Simulation summary

| Formula | Space group | Case | Theory | Remark | Result | observed |
|---|---|---|---|---|---|---|
| trigonal PtTe | P-3m1, trigonal | - | r²SCAN+rVV10 | - | mean atomic volume 25.8 Å³ per atom | PtTe (P63/mmc): volume 19.93 Å³/atom (diffraction) |
| trigonal LiCoS2 | P-3m1, trigonal | - | DFT (r2SCAN) | - | enthalpy of formation -0.89 eV per atom | - |
| tetragonal Sc2Ni2Ge | P4/mbm, tetragonal | - | DFT (r2SCAN) | - | mass density 5.97 g/cm³; E_hull (compound itself excluded from the hull) 140 meV per atom; cohesive energy Ec 4.82 eV per atom; density of states at the Fermi energy 0.54 per eV per atom | - |
| orthorhombic NH4VHCl2 | Cmcm, orthorhombic | - | r²SCAN+rVV10 | - | enthalpy of formation -0.76 eV per atom | - |
| AgAuS | P21 | - | hybrid DFT (HSE06) | - | computed direct gap Eg^dir 2.09 eV | - |
| cubic Zr6AlSi | Pm-3, cubic | - | DFT (r2SCAN) | - | mean atomic volume 20.7 Å³ per atom | - |
| trigonal FeIn2O5H | P-3m1, trigonal | - | r²SCAN+rVV10 | - | mean atomic volume 11.2 Å³ per atom | - |
| Li4GeO4 | Fmm2 | - | a learned potential, on a structure that the potential relaxed and DFT didn't | - | volume after relaxation with a machine-learning interatomic potential instead of DFT 9.57 Å³ per atom; E_f (MLIP energy and geometry, not DFT-relaxed) -2.222 eV per atom; energy relative to competing phases from a machine-learning potential, on a geometry optimized with the potential but not with DFT 60 meV per atom | Li4GeO4 (Cmcm): volume 9.60 Å³/atom (diffraction) |
| cubic Rb2CuRhBr6 | Fm-3m, cubic | - | r²SCAN+rVV10 | - | mass density 5.04 g/cm³; E_hull (compound itself excluded from the hull) 33 meV per atom; cohesive energy Ec 3.13 eV per atom | - |
| trigonal LaZrSbO6 | P312, trigonal | - | DFT (PBE) | - | enthalpy of formation -2.66 eV per atom | - |
| orthorhombic Na2CuAs | Cmcm, orthorhombic | - | r²SCANh | - | enthalpy of formation -0.49 eV per atom | - |
| monoclinic K3Na2LiTeO6 | Cc, monoclinic | - | r²SCANh | - | magnetic moment per atom 0.00 Bohr magnetons per atom | - |
| orthorhombic LiCuPaO4 | Imma, orthorhombic | - | DFT (r2SCAN) | the magnetic order is undecided | magnetic moment per atom 0.14 Bohr magnetons per atom | - |
| monoclinic Hg2AsCl2 | C2/m, monoclinic | - | r²SCAN+rVV10 | - | mass density 7.16 g/cm³; E_hull (compound itself excluded from the hull) -8 meV per atom; cohesive energy Ec 2.03 eV per atom | - |
| monoclinic LaFe3CoB4 | Pc, monoclinic | - | DFT (r2SCAN) | - | shear modulus G 108 GPa; Young's modulus of elasticity 266 GPa | - |
| BaAgTiRuO6 | P4mm | - | DFT (r2SCAN) | - | enthalpy of formation -2.05 eV per atom | - |
| tetragonal LaRuSi | P4/nmm, tetragonal | - | optB86b-vdW | - | mean atomic volume 21.1 Å³ per atom | volume 20.92 Å³/atom (diffraction) |
| tetragonal RhPtAg2Cd4 | P4mm, tetragonal | - | r²SCAN+rVV10 | - | mass density 11.52 g/cm³; cohesive energy Ec 3.12 eV per atom; density of states at the Fermi energy 0.311 per eV per atom | - |
| tetragonal MoSiO5 | P4/nmm, tetragonal | - | hybrid DFT (HSE06) | - | computed direct gap Eg^dir 3.57 eV | - |
| orthorhombic Cs2HfO3 | Cmcm, orthorhombic | - | G0W0 with the Bethe-Salpeter equation (from r²SCAN) | - | computed G0W0+BSE optical gap 5.38 eV; lowest zero-momentum exciton energy EX (G0W0/BSE) 5.39 eV; computed exciton binding energy included in the optical gap 0.87 eV | - |
| orthorhombic Tl2P2S6 | Immm, orthorhombic | - | r²SCAN+rVV10 | - | magnetic moment per atom 0.00 Bohr magnetons per atom | - |
| monoclinic PdTiF8 | C2, monoclinic | - | r²SCAN, for its lowest face | - | surface energy γ 0.34 J m⁻²; surface IP 9.27 eV | - |
| cubic Ac2NiMnO6 | Fm-3m, cubic | transition: Curie | r²SCAN+U fit to orders, Monte Carlo | - | TC from Jij fitted to energies of spin configurations 348 K | - |
| hexagonal Pd2ZrGa | P6_3/mmc, hexagonal | - | DFT (PBE) | - | mean atomic volume 17.4 Å³ per atom | - |
| orthorhombic Sb2SeS2 | Pnma, orthorhombic | - | HSEsol | - | magnetic moment per atom 0.00 Bohr magnetons per atom | - |
| tetragonal Ni2TeI | P4mm, tetragonal | - | DFT (r2SCAN) | - | computed electronic band gap 0.00 eV | - |
| orthorhombic scandium sesquiselenide (Sc2Se3) | Fddd, orthorhombic | - | diffusion Monte Carlo on cohesion (with LDA's fixed nodes) | - | diffusion Monte Carlo cohesive energy 4.96 eV per atom | cohesive energy 4.91 eV per atom (heats of formation) |
| CsHg3Cl6 | I4/mmm | - | r²SCAN+rVV10 | - | mean atomic volume 28.7 Å³ per atom | - |
| cubic CoRh2Te4 | Fd-3m, cubic | - | DFT (PBE) | - | mean atomic volume 23.0 Å³ per atom | - |
| CuRh2O6 | Pnnm | - | DFT (r2SCAN) | - | shear modulus G 91 GPa; Young's modulus of elasticity 237 GPa | - |
| TaOsGe | Ima2 | - | DFT (r2SCAN) | - | magnetic moment per atom 0.00 Bohr magnetons per atom | - |
| rhombohedral MgV2H6 | R-3m, rhombohedral | - | DFT (r2SCAN) | - | mean atomic volume 6.6 Å³ per atom | - |